DFT results

ZrCuSiP in P4/nmm by DFT (PBEsol) → atomic volume 15 Å^3/atom
Sm$_{3}$YRh$_{4}$ in Im$\bar{3}$m by DFT (PBEsol) → atomic volume 20 Å^3/atom
Li2NiO2 in P-3m1 by PBEsol+U → atomic volume 8 Å^3/atom; vs observed: Li2NiO2 (Immm): volume 9.39 Å³/atom (diffraction)
Zr3AuN in Pm-3m by DFT (r2SCAN) → atomic volume 18 Å^3/atom
SnGe$_{3}$S$_{2}$Se$_{2}$ in R3m by DFT-LDA → atomic volume 21 Å^3/atom
Ti$_{4}$Nb$_{2}$Ni$_{9}$ in Cm by PET-OMat-S (machine-learned potential) → atomic volume 13 Å^3/atom
SrPd in C2/m by PET-MAD-S 1.6 (machine-learned potential) → atomic volume 34 Å^3/atom
CoNi in R-3m by DFT (r2SCAN) → atomic volume 11 Å^3/atom
Sb$_{2}$SSe$_{2}$ in R$\bar{3}$m by DFT-LDA → atomic volume 25 Å^3/atom
AgNiS$_{2}$ in P6$_{3}$/mmc by MACE-MPA-0 (machine-learned potential) → atomic volume 18 Å^3/atom
Yb$_{2}$AgAuIn$_{4}$ in Amm2 by rMS-RPBEl → atomic volume 23 Å^3/atom
Ca$_{3}$Mg$_{2}$Ga in Cmmm by DFT (r2SCAN) → atomic volume 29 Å^3/atom
Pt$_{2}$Ni$_{5}$ in C2/m by MACE-MPA-0 (machine-learned potential) → atomic volume 12 Å^3/atom
Na$_{3}$LaCl$_{6}$ in R$\bar{3}$ by DFT (PBEsol) → atomic volume 28 Å^3/atom
Ra$_{2}$Mg$_{2}$SbPH$_{2}$ in Pm by PET-MAD-S 1.6 (machine-learned potential) → atomic volume 26 Å^3/atom
Ga2SeS in Pm by r2SCAN+D3(BJ) → atomic volume 23 Å^3/atom
IrPt3 in Pm-3m by DFT (PBEsol) → atomic volume 15 Å^3/atom
Ag7Au2 in C2/m by EAM (force field) → atomic volume 17 Å^3/atom
ordered Ga$_{0.4}$Al$_{0.6}$N in I4/mmm by optPBE-vdW → atomic volume 9 Å^3/atom
Co4Ni5 in I4/mmm by DFT (PBEsol) → atomic volume 10 Å^3/atom
Ba$_{2}$Mn$_{2}$Rh$_{2}$As$_{3}$P in C2 by PET-OMat-S (machine-learned potential) → atomic volume 21 Å^3/atom
Nb$_{5}$CrW$_{4}$ in Cm by MACE-MPA-0 (machine-learned potential) → atomic volume 17 Å^3/atom
Hf3TiS4Se4 in Cm by PET-OMAD-S+D3(BJ) (machine-learned potential) → atomic volume 21 Å^3/atom
SrCaHgP2 in Cmc21 by DFT (r2SCAN) → atomic volume 25 Å^3/atom